| compound | symmetry | case | functional | result | measured |
|---|---|---|---|---|---|
| Ca2Hf7O16 | R-3, no. 148 | - | DFT-r2SCAN | volume 12 Å³/atom | volume = 12.21 Å³/atom (diffraction) |
| Zr3N2 | R-3c, no. 167 | - | DFT-r2SCAN | shear modulus of elasticity 121.9 GPa; Young's modulus E 306 GPa | - |
| Ag2CoGe2Te5 | R-3m, no. 166 | - | r²SCAN+rVV10 | D_calc 7.01 g cm⁻³; E_hull (compound itself excluded from the hull) 98 meV per atom; cohesive energy (E_coh) 3.21 eV/atom; total DOS at the Fermi energy 0.20 per eV per atom | - |
| PrZrCl7 | P-1 | - | r²SCAN+rVV10 | D_calc 3.20 g cm⁻³; E_hull (compound itself excluded from the hull) 30 meV per atom | - |
| cubic zirconia | - | (3 3 1) facet | DFT-r2SCAN | surface formation energy 1.2 J/m^2 | ZrO2 (monoclinic, P21/c): mean surface energy = 3.4 J/m² (surface enthalpy, anhydrous surface, averaged over facets, calorimetry on nanoparticles) |
| ZrTa2O6(O2) | F222, no. 22 | - | DFT-HSE06 | theoretical smallest direct gap 3.85 eV | - |
| Cd2BeTe3 | Pna21, no. 33 | - | r²SCAN+rVV10 | volume 30 Å³/atom | - |
| boron trifluoride (BF3) | P212121, no. 19 | - | G0W0@r²SCAN | minimum vertical band gap from one-shot GW with spin-orbit coupling 14.61 eV; theoretical offset of the smallest direct gap above the band gap in G0W0 with SOC 0.11 eV | - |
| germanium diphosphide (GeP2) | Pbam, no. 55 | (1 0 0) facet | DFT-r2SCAN | E_vac − E_VBM 5.7 eV | - |
| ScInSe3 | P-3m1, no. 164 | - | r²SCAN+rVV10 | ΔH_f -1.3 eV/atom | - |
| Ti2MoFe4Sn | P4/mmm | (113) surface | DFT-r2SCAN | vacuum work function 4.2 eV | - |
| BiCrBPTe6 | P1 | - | r²SCAN+rVV10 | ΔH_f -0.2 eV/atom | - |
| Na2TcPb | P-6m2, no. 187 | - | DFT-r2SCAN | net magnetic moment μ 0.0 Bohr magnetons per atom | - |
| Sn3Se5 | Pnma, no. 62 | - | r²SCAN+rVV10 | volume 28 Å³/atom | - |
| MgNb | Cmme, no. 67 | - | DFT-r2SCAN | net magnetic moment μ 0.0 Bohr magnetons per atom | - |
| CoPN2 | Fdd2, no. 43 | - | DFT-r2SCAN | D_calc 5.17 g cm⁻³; E_hull (compound itself excluded from the hull) 127 meV per atom; cohesive energy (E_coh) 4.61 eV/atom | - |
| WFe5Si | Amm2, no. 38 | - | DFT-r2SCAN | D_calc 9.62 g cm⁻³; cohesive energy (E_coh) 5.15 eV/atom; total DOS at the Fermi energy 0.617 per eV per atom | - |
| Hf2Te5 | P21/m, no. 11 | - | r²SCAN+rVV10 | ΔH_f -0.8 eV/atom | - |
| V7Cr3B16 | Pmm2, no. 25 | - | DFT-r2SCAN | volume 8 Å³/atom | - |
| magnesium metagermanate (MgGeO3) | P63/mmc, no. 194 | - | DFT-r2SCAN | optical dielectric constant calculated with r2SCAN 3.53 | - |
| 2H alpha-indium(III) selenide | - | - | r²SCAN+rVV10 | shear modulus of elasticity 15 GPa; Young's modulus E 39 GPa | - |
| RuB3 | P21/m | - | DFT-r2SCAN | volume 8 Å³/atom | - |
| ZrMo2O5 | C2/c, no. 15 | - | DFT-r2SCAN | net magnetic moment μ 0.0 Bohr magnetons per atom | - |
| Ta7Si | Pmmm, no. 47 | - | DFT-r2SCAN | ΔH_f -0.2 eV/atom | - |
| VCoSi | Pnma | - | DFT-r2SCAN | shear modulus of elasticity 122 GPa; Young's modulus E 302 GPa | - |
| Ni2PdCu2 | I4/mmm, no. 139 | - | DFT-r2SCAN | incompressibility 186 GPa | - |
| Th2AsON | P3m1, no. 156 | - | r²SCAN+rVV10 | ΔH_f -2.6 eV/atom | - |
| Sc2W3N6 | P63/mcm, no. 193 | - | DFT-r2SCAN | theoretical bandgap 0.2 eV | - |
| NbRuS4 | C2/m | - | r²SCAN+rVV10 | D_calc 4.69 g cm⁻³; E_hull (compound itself excluded from the hull) 77 meV per atom; cohesive energy (E_coh) 5.20 eV/atom | - |
| BaNiTe2 | Cmcm, no. 63 | - | DFT-r2SCAN | volume 33 Å³/atom | - |
| low cristobalite (silica) | - | (1 1 2) facet | DFT-r2SCAN | surface formation energy 1.7 J/m^2 | SiO2 (phase not stated): mean surface energy = 0.307 J/m² (silica) |
| Sb2SiS6 | C2/c, no. 15 | - | r²SCAN+rVV10 | volume 25 Å³/atom | - |